compound & symmetry & system & method & remark & result & measured \\
\hline
rock-salt InSb & No. 225 & - & r²SCAN+SOC & - & cell volume per atom 28.3 Å3/atom & InSb (F-43m): volume 33.98 Å³/atom (diffraction) \\
Ni3Cd3AlAs & Pmm2 & at 2.5 GPa & DFT (PBEsol) & - & longest Ni bond length in the first coordination shell 2.979 Å; volumetric strain -2.137 % & - \\
Zr2CrB2 & P4/mbm & +1% biaxial strain in the (001) plane & DFT (PBE) & not the ground state & lattice strain perpendicular to the (001) planes -0.621 % & - \\
ordered Cd$_{0.25}$Hg$_{0.75}$Br$_2$ & No. 111 & +1% biaxial strain in the (001) plane & PBE+D3(BJ) & - & lattice strain perpendicular to the (001) planes -1.639 % & - \\
Ga$_2$MgS$_2$Se$_2$ & No. 5 & +2.25% biaxial strain in the (001) plane & DFT (PBEsol) & - & longest Ga bond length in the first coordination shell 2.420 Å; lattice strain perpendicular to the (001) planes -1.562 % & - \\
NiPdSi$_2$ & No. 31 & +2% biaxial strain in the (010) plane, other dimensions held & DFT (PBE) & - & theoretical E$_g$ 0.00 eV & - \\
Li3PO4 & Pnma & - & HSE06 hybrid DFT & - & theoretical E$_g$ 7.81 eV & optical gap 8.16 eV (single crystal, 293 K, optical absorption edge at K = 100 cm-1) \\
S$_8$SnTi$_2$W & No. 12 & -1% uniaxial strain along [001] & DFT (PBE) & - & theoretical E$_g$ 0.00 eV & - \\
ordered Mg$_{0.5}$Zn$_{0.5}$O & No. 160 & +1% biaxial strain in the (0001) plane & WC & - & cell volume per atom 12.1 Å3/atom & - \\
Ga4TeSeS2 & P3m1 & - & DFT-LDA & - & orientationally averaged effective hole mass (harmonic average) 0.246 m₀ & - \\
Hg2SnSe2Te & P3m1 & at 1.5 GPa & DFT (PBE) & doubtful & lattice parameter c 10.21 Å & - \\
AlO$_3$Sc & No. 161 & - & SevenNet-l3i5 (machine-learned potential) & - & cell volume per atom 10.0 Å3/atom & AlO3Sc (Pnma): volume 9.30 Å³/atom (283 K, diffraction) \\
Al2Pb & P-3m1 & - & DFT-LDA & - & cell volume per atom 21.7 Å3/atom & - \\
ordered In$_{0.25}$Ga$_{0.75}$S & No. 156 & +1.5% uniaxial strain along [1-100] & PBE+D3(BJ) & - & cell volume per atom 22.9 Å3/atom & - \\
WSSe & - & sheet & PBE0@PBE & - & theoretical E$_g$ 2.87 eV & - \\
antiperovskite CCo$_3$Mg & No. 221 & spins alternating (111) planes & DFT (PBE) & - & total magnetic moment per atom 0.00 μB per atom & - \\
rhodochrosite (manganese carbonate) & - & - & r2SCAN meta-GGA & - & bulk modulus B$_0$ 112 GPa & bulk modulus 108 GPa (compression equation of state) \\
InAlO3 & R3 & - & LAK & doubtful: it includes the strain energy of another functional's geometry & E$_{form}$ -2.51 eV/atom & - \\
F$_4$OSrV & No. 43 & - & PBE+U & - & maximum spin magnetic moment on a single atom 1.070 μ_B & - \\
Ce$_2$O$_6$ScY & No. 156 & at 2 GPa & DFT (PBEsol) & - & cell volume per atom 13.3 Å3/atom & - \\
AlIn$_2$O$_6$Y & No. 146 & - & r2SCAN meta-GGA & doubtful & orientationally averaged effective hole mass (harmonic average) 3.597 m₀ & - \\
Ga2AlN3 & P3m1 & +1% biaxial strain in the (0001) plane & DFT (PBEsol) & - & theoretical lowest direct bandgap 2.228 eV & Ga2AlN3 (alloy, P63mc): band gap 4.09 eV (film, photoluminescence peak) \\
KNaSbNbO6 & Pmmm & - & DFT (PBE) & without LO-TO splitting & highest optical phonon frequency at Γ 827 cm-1 & - \\
CuSe & No. 194 & started as NiAs type & rev-vdW-DF2 & doubtful: it includes the strain energy of another functional's geometry & energy relative to the P63/mmc phase 30.31 meV atom⁻¹ & - \\